{"formula": "Ga2B2N3As", "sg": "Pmm2", "xc": "PBE+D3(BJ)", "ΔE_f [eV/atom]": -0.27}
{"formula": "TiTaSi4", "sg": "Amm2", "xc": "GGA-PBEsol", "remark": "doubtful: it includes the strain energy of another functional's geometry", "ΔE_f [eV/atom]": -0.53}
{"formula": "ordered GaP0.8As0.2", "sg": "I-4m2", "xc": "WC", "ΔE_f [eV/atom]": -0.38}
{"formula": "PbCd2S3", "sg": "Imm2", "xc": "GGA-PBE", "ΔE_f [eV/atom]": -0.58}
{"formula": "spinel Sn3N4", "xc": "PET-OMat-S (machine-learned potential)", "ΔE_f [eV/atom]": 0.15}
{"formula": "HfZrSi2N4O2", "sg": "P1", "xc": "SevenNet-l3i5+D3(BJ) (machine-learned potential)", "ΔE_f [eV/atom]": -1.82}
{"formula": "Li5TiP3", "sg": "C2/c", "xc": "GGA-PBEsol", "remark": "doubtful: it includes the strain energy of another functional's geometry", "ΔE_f [eV/atom]": -0.75}
{"formula": "Hf3SnO8", "sg": "Immm", "xc": "MACE-MPA-0 (machine-learned potential)", "ΔE_f [eV/atom]": -3.22}
{"formula": "stannite Cu2HgSiTe4", "sg": "I-42m", "xc": "GGA-PBEsol", "ΔE_f [eV/atom]": -0.08}
{"formula": "CuIn4GaS8", "sg": "F-43m", "xc": "PET-OMAD-S (machine-learned potential)", "ΔE_f [eV/atom]": -0.58}
{"formula": "alpha-quartz SiO2", "sg": "P3_121", "xc": "r²SCAN+D4", "ΔE_f [eV/atom]": -3.09, "measured": "formation enthalpy -910.6 kJ/mol (298.15 K, CODATA key value)"}
{"formula": "ordered Ta0.5Nb0.5P", "sg": "Imm2", "xc": "GGA-PBE", "ΔE_f [eV/atom]": -0.99}
{"formula": "In2STe2", "sg": "R3m", "xc": "LDA", "ΔE_f [eV/atom]": -0.36}
{"formula": "YGa3N4", "sg": "Cmmm", "xc": "LDA", "remark": "doubtful: it includes the strain energy of another functional's geometry", "ΔE_f [eV/atom]": -0.70}
{"formula": "HfZrVO6", "sg": "P3m1", "xc": "r²SCAN+rVV10", "remark": "doubtful: it includes the strain energy of another functional's geometry", "ΔE_f [eV/atom]": -3.33}
{"formula": "Y3Co2Si3", "sg": "Cmcm", "xc": "GGA-PBE", "ΔE_f [eV/atom]": -0.76}